Simulation summary

Hf₃NbO₈ [Amm2, No. 38], +2.25% (001) biaxial strain by WC → volume 11.2 Å³ per atom
hexagonal close-packed Ni by revPBE → volume 11.1 Å³ per atom; vs expt.: Ni (Fm-3m): volume = 10.94 Å³/atom (diffraction)
zinc-blende AlP [F-43m], +1.6% biaxial strain in the (111) plane by MACE-MPA-0 (machine-learned potential) → volume 21.1 Å³ per atom
Sr₂HfGeO₆ [Fm3̄m, No. 225], under 5 GPa by DFT (LDA) → volume 11.7 Å³ per atom
Mo₃Ni₂C [P4₁32, No. 213] by DFT-PBE → volume 12.4 Å³ per atom
TaBiV2O10 [Pm] by MACE-MPA-0 (machine-learned potential) → volume 14.4 Å³ per atom
SnSi3CGe3 [Cm] by PET-OMAD-S+D3(BJ) (machine-learned potential) → volume 18.8 Å³ per atom
L12 Cu₃Ag, -2% (001) biaxial strain by EAM (force field) → volume 13.1 Å³ per atom
CoCu₃ [R3̄m, No. 166] by PET-OMat-S (machine-learned potential) → volume 11.5 Å³ per atom
Sn2WMoSe8 [Imm2] by rev-vdW-DF2 → volume 23.0 Å³ per atom
M'-LuTaO₄, +3% (001) biaxial strain by LAK → volume 12.8 Å³ per atom; vs expt.: unstrained LuTaO4 (P2/c): volume = 11.92 Å³/atom (diffraction)
CdPbSeTe [R3m, No. 160] by PET-OMAD-S (machine-learned potential) → volume 35.5 Å³ per atom
PtNiGeSi [Pmc2₁, No. 26] by MACE-MPA-0 (machine-learned potential) → volume 14.5 Å³ per atom
TaMo₂N₃ [P6̄m2, No. 187], -1% uniaxial strain parallel to [0001] by PET-OMat-S (machine-learned potential) → volume 10.3 Å³ per atom
Mg₂GeHfO₆ [R3, No. 146] by SevenNet-0+D3(BJ) (machine-learned potential) → volume 10.7 Å³ per atom
Mo6CoAg [Pm-3], +0.8% biaxial strain in the (001) plane by SevenNet-l3i5 (machine-learned potential) → volume 15.6 Å³ per atom
CaMgMn₂Bi₄ [Pmm2, No. 25], under 6 GPa by PET-OMat-S (machine-learned potential) → volume 23.1 Å³ per atom
MgZn2SSe2 [P3m1] by PET-OMat-S (machine-learned potential) → volume 23.5 Å³ per atom
InGaTe₃ [P6₃/mmc, No. 194] by DFT-r2SCAN → volume 32.2 Å³ per atom
NaLi₂F₃ [I4/mmm, No. 139] by DFT-PBE → volume 10.2 Å³ per atom
HfTi₂C₃ [C2/m, No. 12], +1% uniaxial strain parallel to [100] by DFT-PBE → volume 11.1 Å³ per atom
TiWN [P3m1, No. 156], +3% uniaxial strain parallel to [0001] by DFT-PBE → volume 12.4 Å³ per atom
Co₃NiSi₈ [I4/mmm, No. 139] by DFT-PBE → volume 13.0 Å³ per atom
Ba₃B₂V₃O₁₂ [P6̄2m, No. 189] by PBE+U → volume 12.9 Å³ per atom